Bi2O3 (Pccn): theory against experiment

Volume: calculated: DFT-PBE 20.08 Å³/atom; DFT-HSE06 19.2 Å³/atom | measured: 17.62 Å³/atom (293 K, diffraction)